When Na$_{5}$Ge$_{2}$Se$_{5}$ (space group P-1) is calculated with r2SCAN+rVV10, the shear modulus is 15 GPa and the Young's modulus is 37 GPa.
We ran HSE on In3AsSe3 (space group Cm) and found that its calculated band gap is 0.9 eV.
When TaNb$_{5}$InSb (space group P4mm) is calculated with r²SCAN, the bulk modulus is 162 GPa.
When Cs$_{4}$SnO$_{4}$ (space group P2$_{1}$/c) is calculated with r²SCAN, the bulk modulus is 26 GPa.
When Zr$_{3}$Al$_{3}$C$_{5}$ (space group P6$_{3}$/mmc) is calculated with r²SCAN, the formation energy is -0.7 eV per atom.
We ran r2SCAN+rVV10 with independent particles and HSE06's gap on distorted perovskite SrHfS$_{3}$ (gap: HSE06, wavelength: 248, thickness: 500) and found that its spread of the onset of absorption between polarisations is 0.03 eV, its absorption coefficient at 248 nm is 88.15 per μm, its limiting solar efficiency of a film 500 nm thick is 14.7 % and its electronic permittivity by independent particles is 7.11.
When Zr$_{3}$Sn$_{5}$O$_{16}$ (space group Cmmm) is calculated with r²SCAN, the density is 6.26 g/cm³, the energy above competing phases is 31 meV/atom and the cohesive energy is 5.82 eV/atom.
We ran anisotropic Eliashberg theory in r2SCAN on Mo$_{2}$B (space group Cmcm) (spin-orbit: if heavy) and found that its superconducting temperature by anisotropic Eliashberg theory in r2SCAN, with any correction for spin-orbit coupling is 0.5 K.
When MgSb2S4 (space group C2/m) is calculated with r2SCAN+rVV10, the net magnetic moment is 0.0 μB per atom.
We ran HSE on RaNiO3 (space group P63/mmc) and found that its net magnetic moment is 0.0 μB per atom.
We ran Boltzmann equation in PET-MAD, on a structure that the potential relaxed and DFT didn't on Sc3RhO6 (space group R-3) (temperature: 300) and found that its mean lattice thermal conductivity at 300 K by the Boltzmann equation in a learned potential is 16.24 W/(m K), its lattice thermal conductivity in its best direction at 300 K by the Boltzmann equation in a learned potential is 16.58 W/(m K), its lattice thermal conductivity in its worst direction at 300 K by the Boltzmann equation in a learned potential is 15.55 W/(m K), its ratio of the best direction's lattice thermal conductivity to the worst's at 300 K by the Boltzmann equation in a learned potential is 1.07, its mean lattice thermal conductivity with one isotope of each element at 300 K by the Boltzmann equation in a learned potential is 16.24 W/(m K) and its mean width of the phonons, as a share of their frequency, at 300 K by the Boltzmann equation in a learned potential is 1.00 %.
When ScTi$_{6}$B$_{4}$N$_{5}$ (space group R3m) is calculated with GGA-PBEsol, the formation energy is -1.6 eV per atom.
We ran r2SCAN+rVV10 on CsIn$_{5}$(TeO$_{3}$)$_{4}$Br$_{8}$ (space group P1) and found that its shear modulus is 15.4 GPa and its Young's modulus is 38.6 GPa.
When Ag$_{2}$InGaTe$_{2}$Se$_{2}$ (space group P1) is calculated with r²SCAN, the calculated band gap is 0.6 eV.
When Rb$_{24}$Th$_{12}$Se$_{37}$ (space group P1) is calculated with r2SCAN+rVV10, the formation energy is -1.8 eV per atom.
We ran HSE on NH$_{4}$GaSiO$_{4}$ (space group Pna2$_{1}$) and found that its calculated band gap is 6.0 eV.
When half-Heusler LiCdSb is calculated with HSE, the calculated band gap is 1.1 eV.
We ran r²SCAN on Sr3Eu3Mg2Si4O16 (space group P2/c) (remark: the magnetic order is undecided) and found that its net magnetic moment is 0.8 μB per atom.
When AlRe$_{3}$O$_{12}$(301) (space group Ia-3) is calculated with r²SCAN (remark: perhaps lowered by a distortion), the surface energy is 0.5 J/m².
When SrGe$_{2}$O$_{5}$ (space group Pbam) is calculated with HSE, the calculated least direct gap is 4.24 eV.
When K$_{3}$FeO$_{4}$ (space group P2$_{1}$2$_{1}$2$_{1}$) is calculated with r2SCAN+U, the volume is 17 Å³ per atom. In experiments on K3FeO4 (Pnma), the volume is 17.15 Å³/atom (diffraction).
When CaMgSn$_{2}$Te$_{4}$ (space group P4mm) (temperature: 300, bands: hse06, carriers: holes, doping: 19) is calculated with strained cells' levels (r2SCAN, without spin-orbit coupling), the holes' deformation potential is 3.7 eV.
We ran Boltzmann equation in PET-MAD, on a structure that the potential relaxed and DFT didn't on Hf2CoCuSn2 (space group P-4m2) (temperature: 300) and found that its share of the lattice thermal conductivity that is tunnelling between modes at 300 K by the Boltzmann equation in a learned potential is 0.69 %, its share of the heat-carrying phonons' scattering that is by four-phonon collisions at 300 K by the Boltzmann equation in a learned potential is 4.4 %, its free path beyond which half of the heat is carried at 300 K by the Boltzmann equation in a learned potential is 72.2 nm, its lattice thermal conductivity along a at 300 K by the Boltzmann equation in a learned potential is 13.31 W/(m K), its lattice thermal conductivity along b at 300 K by the Boltzmann equation in a learned potential is 13.31 W/(m K) and its lattice thermal conductivity along c at 300 K by the Boltzmann equation in a learned potential is 10.43 W/(m K).
When HgGeS (space group P2$_{1}$/m) is calculated with r2SCAN+rVV10, the formation energy is -0.1 eV per atom.